Computed values

PET-OMAD-S (machine-learned potential) predicts that LaYPt$_4$Si$_4$ in Cmmm, orthorhombic (remark: without LO-TO splitting) has a highest phonon wavenumber at q = 0 (without LO–TO splitting) of 364 cm⁻¹. r2SCAN gives marcasite FeS2 in Pnnm (+2% biaxial strain in the (001) plane) (remark: without LO-TO splitting) a highest phonon wavenumber at q = 0 (without LO–TO splitting) of 430 cm⁻¹. In experiments on unstrained FeS2 (Pnnm), the highest zone-centre phonon is 455 cm⁻¹ (Raman scattering). Tersoff (force field) gives wurtzite GaAs in P63mc (-0.75% biaxial strain in the (0001) plane) (remark: without LO-TO splitting) a highest phonon wavenumber at q = 0 (without LO–TO splitting) of 354 cm⁻¹. In the lab, GaAs (P63mc) shows a highest zone-centre phonon of 267 cm⁻¹ (nanostructure, Raman scattering at room temperature). PET-OMat-S (machine-learned potential) predicts that InAuSb$_2$ in P3m1, trigonal (remark: without LO-TO splitting) has a highest phonon wavenumber at q = 0 (without LO–TO splitting) of 162 cm⁻¹. MACE-MPA-0 (machine-learned potential) gives Ca2HfPbO6 in P4/mmm (remark: without LO-TO splitting) a highest phonon wavenumber at q = 0 (without LO–TO splitting) of 768 cm⁻¹. rVV10 predicts that WSTe in P3m1 (on the lattice of HfSTe) (remark: without LO-TO splitting) has a highest phonon wavenumber at q = 0 (without LO–TO splitting) of 220 cm⁻¹. revPBE predicts that alpha-titanium in P6$_3$/mmc, hexagonal (remark: without LO-TO splitting) has a highest phonon wavenumber at q = 0 (without LO–TO splitting) of 176 cm⁻¹. PET-OMat-S (machine-learned potential) predicts that Sc$_3$Al$_2$N$_5$ in Immm, orthorhombic (remark: without LO-TO splitting) has a highest phonon wavenumber at q = 0 (without LO–TO splitting) of 693 cm⁻¹. PET-MAD-S 1.6 (machine-learned potential) gives In$_3$BN$_4$ in Cm, monoclinic (remark: without LO-TO splitting) a highest phonon wavenumber at q = 0 (without LO–TO splitting) of 912 cm⁻¹. PBE predicts that PtPdSi in P$\bar{6}$2m, hexagonal (-0.5% biaxial strain in the (0001) plane) (remark: without LO-TO splitting) has a highest phonon wavenumber at q = 0 (without LO–TO splitting) of 376 cm⁻¹. PBE gives strontium monoselenide in Fm$\bar{3}$m, cubic (on the lattice of SrS) (remark: without LO-TO splitting) a highest phonon wavenumber at q = 0 (without LO–TO splitting) of 161 cm⁻¹. As measured, unstrained SrSe (Fm-3m) has a zone-centre TO phonon of 141 cm⁻¹. PBE predicts that ZrPtSi in F-43m (remark: without LO-TO splitting) has a highest phonon wavenumber at q = 0 (without LO–TO splitting) of 254 cm⁻¹. MACE-MPA-0 (machine-learned potential) predicts that Mn$_2$SeTe in P4/mmm, tetragonal (remark: not the ground state; without LO-TO splitting) has a highest phonon wavenumber at q = 0 (without LO–TO splitting) of 179 cm⁻¹. PBEsol predicts that CdCoF$_4$ in Cmmm, orthorhombic (on the lattice of MgCoF4) (remark: without LO-TO splitting) has a highest phonon wavenumber at q = 0 (without LO–TO splitting) of 630 cm⁻¹. PBEsol predicts that SnSi$_7$ in Amm2, orthorhombic (+2% biaxial strain in the (001) plane, other dimensions held) (remark: doubtful: differences from other cells or methods may come from unequal k-meshes, smearings or other settings; without LO-TO splitting) has a highest phonon wavenumber at q = 0 (without LO–TO splitting) of 465 cm⁻¹. LDA predicts that MoWO$_6$ in P4/mmm, tetragonal (+1.5% biaxial strain in the (001) plane) (remark: without LO-TO splitting) has a highest phonon wavenumber at q = 0 (without LO–TO splitting) of 954 cm⁻¹. PBE predicts that HgTe in F-43m (at 1 GPa) (remark: without LO-TO splitting) has a highest phonon wavenumber at q = 0 (without LO–TO splitting) of 105 cm⁻¹. In the lab, HgTe (zinc blende, F-43m) shows a highest zone-centre phonon of 116 cm⁻¹ (film, 1.5 K, resonant Raman scattering). r2SCAN gives CsCl-type LaAg in Pm-3m (remark: without LO-TO splitting) a highest phonon wavenumber at q = 0 (without LO–TO splitting) of 96 cm⁻¹. MACE-MPA-0 (machine-learned potential) predicts that CsCl-type MgY (remark: without LO-TO splitting) has a highest phonon wavenumber at q = 0 (without LO–TO splitting) of 209 cm⁻¹. SevenNet-l3i5 (machine-learned potential) predicts that Ge$_3$Sn in P$\bar{3}$m1, trigonal (remark: without LO-TO splitting) has a highest phonon wavenumber at q = 0 (without LO–TO splitting) of 219 cm⁻¹. SevenNet-0 (machine-learned potential) gives Mg3Co5O8 in Pm (remark: not the ground state; without LO-TO splitting) a highest phonon wavenumber at q = 0 (without LO–TO splitting) of 514 cm⁻¹. SevenNet-0 (machine-learned potential) predicts that Li$_2$Ag$_4$O$_3$ in P$\bar{3}$m1, trigonal (remark: without LO-TO splitting) has a highest phonon wavenumber at q = 0 (without LO–TO splitting) of 463 cm⁻¹. r2SCAN+rVV10 predicts that GePbC2 in P-6m2 (remark: without LO-TO splitting) has a highest phonon wavenumber at q = 0 (without LO–TO splitting) of 788 cm⁻¹. PBE+D3(BJ) gives 2H-niobium(IV) sulfide (remark: without LO-TO splitting) a highest phonon wavenumber at q = 0 (without LO–TO splitting) of 399 cm⁻¹. In experiments on NbS2 (3-layer polytype, R3m), the highest zone-centre phonon is 450 cm⁻¹ (Raman spectroscopy). PET-OMat-S (machine-learned potential) predicts that In$_3$GaAl$_2$N$_6$ in P3m1, trigonal (remark: without LO-TO splitting) has a highest phonon wavenumber at q = 0 (without LO–TO splitting) of 751 cm⁻¹. PET-MAD-S 1.6 (machine-learned potential) predicts that ScAl2BAs4 in P3m1 (remark: without LO-TO splitting) has a highest phonon wavenumber at q = 0 (without LO–TO splitting) of 600 cm⁻¹. PET-OMat-S (machine-learned potential) gives CoPt$_2$NiAl$_4$ in I4mm, tetragonal (remark: without LO-TO splitting) a highest phonon wavenumber at q = 0 (without LO–TO splitting) of 341 cm⁻¹. LDA gives a nanosheet of AlBN$_2$ (remark: without LO-TO splitting) a highest phonon wavenumber at q = 0 (without LO–TO splitting) of 1299 cm⁻¹. MACE-MPA-0 (machine-learned potential) predicts that TiIr$_3$Al$_8$ in Cmmm, orthorhombic (remark: without LO-TO splitting) has a highest phonon wavenumber at q = 0 (without LO–TO splitting) of 399 cm⁻¹. LDA gives WO3 in Pm-3m (remark: without LO-TO splitting) a highest phonon wavenumber at q = 0 (without LO–TO splitting) of 597 cm⁻¹. PBEsol predicts that Mg$_3$Zn$_5$S$_7$Se in P3m1, trigonal (remark: without LO-TO splitting) has a highest phonon wavenumber at q = 0 (without LO–TO splitting) of 415 cm⁻¹. PET-OMat-S+D3(BJ) (machine-learned potential) predicts that YSc$_2$N$_3$ in P$\bar{3}$m1, trigonal (-1% uniaxial strain along [0001]) (remark: without LO-TO splitting) has a highest phonon wavenumber at q = 0 (without LO–TO splitting) of 626 cm⁻¹.